Simulation summary

r²SCAN, from the optical spectrum run on ScTiN2 (I41/amd) finished: plasma energy of the free electrons = 5.49 eV
r²SCAN+rVV10 run on CsRb4SbTe (P4/mmm) finished: density = 3.71 g/cm³, energy above competing phases = 15 meV/atom, cohesive energy = 2.16 eV/atom
r²SCAN+rVV10 run on CuVO3 (Fmmm) finished: volume = 14.7 Å³/atom
r2SCAN meta-GGA run on Y2CoIn8 (P4/mmm) (remark: the magnetic order is undecided) finished: net moment = 0.00 μB/atom
a calculation of effective masses (r²SCAN on HSE06's structure, without spin-orbit coupling) run on TlBa2TaO6 (Fm-3m) finished: mean hole mass in r2SCAN = 0.75 mₑ, density-of-states mass of the electrons = 0.75 mₑ, electron mass in the lightest direction = 0.37 mₑ, electron mass in the heaviest direction = 0.37 mₑ, electrons' distance to the next band at their edge = 1.80 eV, density-of-states mass of the holes = 8.68 mₑ
HSE06 hybrid DFT run on Na2Pd(CN)4 (I-4) finished: computed least direct gap = 5.66 eV, density = 2.00 g/cm³, energy above competing phases = 152 meV/atom
r²SCAN+rVV10 run on LiGeSbTe3 (P3m1) finished: lowest optical vibration at Γ = 45 cm⁻¹, highest vibration at Γ, with the longitudinal shift = 274 cm⁻¹
r2SCAN meta-GGA run on double perovskite Cs2NaScCl6 (Fm-3m) finished: electronic permittivity by r2SCAN = 2.85
r²SCAN with independent particles and r²SCAN's gap, where absorption reaches 1 per μm run on ZnGeAsP (I212121) finished: photon energy at which absorption reaches 1 per μm = 1.30 eV
DD-r²SCANH with spin-orbit coupling run on CsC2O2 (C2/m) finished: excess of the least direct gap over the band gap by DD-r2SCANH = 0.00 eV
r2SCAN meta-GGA run on Y3Ir2Ge3 (Cmcm) finished: spin polarisation of the current, negative for the minority spin = 0.0 %, lowest plasma frequency of any direction = 2.35 eV, highest plasma frequency of any direction = 3.97 eV, resistivity times mean free path = 25.7 10⁻¹⁶ Ω m², resistivity times mean free path, along the best axis = 16.8 10⁻¹⁶ Ω m², resistivity times mean free path, along the worst axis = 35.7 10⁻¹⁶ Ω m²
isotropic Eliashberg theory in PBEsol run on ThSi2-type BaGe2 (I41/amd) finished: superconducting temperature by isotropic Eliashberg theory = 4.4 K
r2SCAN meta-GGA run on Ru2NbAl (Fm-3m) finished: volume = 14.6 Å³/atom; vs expt.: volume = 14.43 Å³/atom (diffraction)
r2SCAN meta-GGA run on Chevrel phase NaMo6S8 finished: energy of formation = -0.89 eV/atom
phonons alone in PBEsol, at 300 K run on BaPd2Sn (P63/mmc) finished: mean free path of electrons at 300 K = 7.6 nm
r2SCAN meta-GGA run on Zr2CuSb3 (P-4m2) finished: resistivity at 300 K of a square wire 8 nm wide in r2SCAN = 52.1 μΩ cm